DFT results

Q: What does PBEsol+D3(BJ) give for BaCuPSe4 (space group I-4, #82) (lattice fixed to that of BaCuPS4)?
A: The calculated lowest direct bandgap is 0.808 eV.

Q: What does HSE06 give for CsPbBr3 (space group P4/mbm) (-1% uniaxial strain along [100])?
A: The calculated lowest direct bandgap is 2.506 eV, the E_strained − E_unstrained is 0.196 meV per atom and the tension-positive uniaxial stress is -0.130 GPa.

Q: What does HLE16 give for PbHgZn2Te2Se2 (space group P1, #1)?
A: The calculated lowest direct bandgap is 1.811 eV.

Task: estimate the HSE06+D3 result for BiSe2 (bismuth selenide) (space group C2/m, #12) (-2.4% [010] uniaxial strain).
Answer: calculated lowest direct bandgap 1.302 eV, E_strained − E_unstrained 3.160 meV per atom and tension-positive uniaxial stress -1.503 GPa

Task: estimate the r2SCAN-L result for CsSrCaO6Cl (space group R3, #146).
Answer: calculated lowest direct bandgap 1.893 eV

Task: estimate the HSE12s result for Nb2Co2GaBi (space group I-42d).
Answer: calculated lowest direct bandgap 1.148 eV, hole effective mass (harmonic mean over directions) 0.744 m0, Hill-averaged shear modulus GH 89.45 GPa, VRH Young's modulus 229.4 GPa, elastic modulus C11 323.5 GPa and elastic modulus C12 106.2 GPa

Task: estimate the LDA result for B6P5Sb (space group Cm, #8).
Answer: calculated lowest direct bandgap 0.706 eV

In the lab, unstrained Cu2CdGeS4 (Pmn21) shows a band gap of 2.04 eV (powder, external quantum efficiency edge).
Q: What does HSE06 give for wurtzite-stannite Cu2CdGeS4 (space group Pmn21, #31) (-0.8% [001] uniaxial strain)?
A: The calculated lowest direct bandgap is 1.803 eV, the E_strained − E_unstrained is 0.100 meV per atom and the tension-positive uniaxial stress is -1.157 GPa.

Q: What does GGA-PBEsol give for In3Ga2AlP6 (indium gallium aluminum phosphide) (space group Pm, #6)?
A: The calculated lowest direct bandgap is 1.106 eV.

Q: What does B1WC give for PbHgSe2 (space group I-42d)?
A: The calculated lowest direct bandgap is 2.091 eV.

Q: What does PBE0 give for CoPS (space group Pca21, #29)?
A: The calculated lowest direct bandgap is 3.204 eV and the median optical transition energy is 5.138 eV.

Measurements on unstrained As2Se3 (phase not stated) find a smallest direct gap of 2.2 eV (single crystal, optical absorption and photoconduction).
Q: What does HSE06+D3 give for As2Se3 (space group C2/m, #12) (+2% [010] uniaxial strain)?
A: The calculated lowest direct bandgap is 1.056 eV, the E_strained − E_unstrained is 2.840 meV per atom and the tension-positive uniaxial stress is 1.854 GPa.

Q: What does HSE06 give for Pb3SnCd2Te6 (lead tin cadmium telluride) (space group P-3m1, #164)?
A: The calculated lowest direct bandgap is 0.758 eV.

When GaP0.5As0.5 (alloy, F-43m) is measured, the smallest direct gap is 2.04 eV (polycrystal, 1e+17 carriers per cm³, 300 K, electroreflectance).
Task: estimate the r2SCAN+rVV10 result for CuAu-ordered Ga2PAs (space group P-4m2) (-2% biaxial strain in the (001) plane).
Answer: calculated lowest direct bandgap 1.654 eV

Task: estimate the DSH result for ZnSiPAs (space group Cc).
Answer: calculated lowest direct bandgap 1.777 eV

Q: What does r²SCAN give for MgZn2SSe2 (space group P3m1, #156)?
A: The calculated lowest direct bandgap is 1.014 eV.

Q: What does M06-SX give for MgAg2ZrSe4 (magnesium silver zirconium selenide) (space group I-4, #82) (+2.4% biaxial strain parallel to (001))?
A: The calculated lowest direct bandgap is 3.425 eV and the hole effective mass (harmonic mean over directions) is 1.025 m0.

Task: estimate the GGA-PBEsol result for Cs2PdS2 (cesium palladium sulfide) (space group Cmc21, #36) (-3.6% biaxial strain parallel to (100)).
Answer: calculated lowest direct bandgap 1.288 eV

Q: What does rev-vdW-DF2 give for CI4 (space group I-42m) (+1.6% uniaxial strain along [110], other dimensions held)?
A: The calculated lowest direct bandgap is 0.685 eV.

Task: estimate the DD-RSH-CAM result for BaAs2Nb2O9 (space group I4/mmm).
Answer: calculated lowest direct bandgap 2.858 eV and median optical transition energy 7.752 eV

Q: What does GGA-PBEsol give for RuAsSe (space group P21) (+2% biaxial strain in the (001) plane)?
A: The calculated lowest direct bandgap is 1.001 eV.

Task: estimate the sX-LDA result for Ca3PbSe4 (calcium lead selenide) (space group P4/mmm, #123).
Answer: calculated lowest direct bandgap 1.366 eV

Task: estimate the HSE06+D3 result for CO2 (space group P42/mnm, #136).
Answer: calculated lowest direct bandgap 8.740 eV

Q: What does evGW0@r2SCAN give for Na3TaF8 (sodium tantalum fluoride) (space group C2/c, #15) (under biaxial strain of +2% in the (100) plane, other dimensions fixed)?
A: The calculated lowest direct bandgap is 10.06 eV.